{"formula": "AgInAl5", "sg": "P4/mmm", "xc": "r2SCAN+SOC", "calculated band gap [eV]": 0.00}
{"formula": "In4AlP3Sb2", "sg": "Imm2", "xc": "MACE-MPA-0 (machine-learned potential)", "cell volume per atom [A^3/atom]": 28.7}
{"formula": "gold(III) chloride", "sg": "P2_1/c", "case": "biaxial ε_∥ = +1%, (001) plane", "xc": "r2SCAN+D3(BJ)", "lattice parameter along the a axis [Å]": 6.537, "b [Å]": 11.05, "unit-cell parameter c [Å]": 6.303, "ρ_calc [g cm⁻³]": 4.819, "avg. NN distance r_NN [Å]": 2.283, "minimum first-shell coordination distance d_min of Au [Å]": 2.258, "experiment": "AuCl3 (P21/c): a = 6.57, b = 11.04, c = 6.44 Å (X-ray cell quoted from Acta Cryst. 11, on the paper's own axes); unstrained AuCl3 (P21/c): density = 4.67 g/cm³"}
{"formula": "NbHfPt2Se8", "sg": "C2/m", "xc": "HSEsol", "calculated band gap [eV]": 0.00}
{"formula": "Ca3Ti2O7", "sg": "Imm2", "xc": "DFT (LDA)", "calculated band gap [eV]": 2.25, "experiment": "Ca3Ti2O7 (Cmc21): band gap = 3.94 eV (single crystal, 300 K, optical absorption)"}
{"formula": "Ti4RuAu", "sg": "P4/mmm", "xc": "DFT-r2SCAN", "cell volume per atom [A^3/atom]": 16.1}
{"formula": "HfCoPdIn", "sg": "P42/mmc", "xc": "DFT-r2SCAN", "calculated band gap [eV]": 0.00}
{"formula": "indium phosphide", "sg": "P6_3/mmc", "xc": "DFT-r2SCAN", "cell volume per atom [A^3/atom]": 21.1, "experiment": "InP (F-43m): volume = 25.03 Å³/atom (diffraction)"}